Formula & Symmetry & System & lab value & Functional & Remark & Result \\
\hline
LiAlSe2 (lithium aluminum selenide) & No. 160 & - & - & PET-OMat-S (machine-learned potential) & - & formation energy -0.98 eV/atom \\
Nb-V-Fe compound Nb3V3Fe2 & No. 160 & - & - & PET-OMat-S (machine-learned potential) & - & lowest optical phonon at the zone centre (negative if imaginary) 143.2 cm⁻¹ \\
InAlN2 & P3m1 & on the lattice of GaAlN2 & Al0.5In0.5N (alloy, wurtzite, P63mc): optical gap = 2.56 eV (film, sputtered on sapphire, degenerate n-type 10^20-10^21 cm-3, Burstein-Moss shifted) & GLLB-SC & - & calculated band gap 2.77 eV \\
C (carbon) & - & 2D form, -0.5% in-plane uniaxial strain perpendicular to the shortest lattice vector & - & PW91 & doubtful: the k-mesh, or the interpolation on it, may be too coarse & energy relative to the unstrained cell 0.260 meV/atom; uniaxial stress, positive in tension -1.246 N/m \\
Ga2AlN3 (gallium aluminum nitride) & No. 156 & ε_[11-20] = -3%, uniaxial & Ga2AlN3 (alloy, P63mc): band gap = 4.09 eV (film, photoluminescence peak) & HSE06@PBE & - & calculated smallest direct gap 3.590 eV \\
Hf2Zr5N7 (hafnium zirconium nitride) & No. 12 & 33% unlike-species pairs, C2/m ordering & - & DFT-PBE & - & formation energy -1.95 eV/atom \\
SiCO4 & No. 20 & ε_[001] = -3.6%, uniaxial & - & DFT-HSE06 & - & calculated band gap 8.61 eV \\
Ru-Co-Ni compound Ru2Co3Ni3 & No. 99 & - & - & DFT-r2SCAN & - & calculated band gap 0.00 eV \\
HfMoO5 (hafnium molybdenum oxide) & No. 6 & +1.5% (001) biaxial strain & - & DFT-PBE & - & lattice constant a 4.035 Å; lattice constant b 3.850 Å; lattice constant c 6.539 Å; density 5.881 g/cm³; mean distance to the nearest neighbour 1.893 Å; shortest distance from Hf to its first shell of neighbours 1.984 Å \\
PbZrO2Br2 & P4mm & - & - & PBE+D3(BJ) & - & mean electron effective mass 1.22 m_e \\
AlVC2 (aluminum vanadium carbide) & No. 160 & - & - & DFT-PBEsol & - & mean electron effective mass 0.67 m_e \\
K3NbO8 (potassium niobium oxide) & No. 121 & same cell size and shape as Rb3NbO8 & - & vdW-DF-cx & - & mean electron effective mass 2.31 m_e \\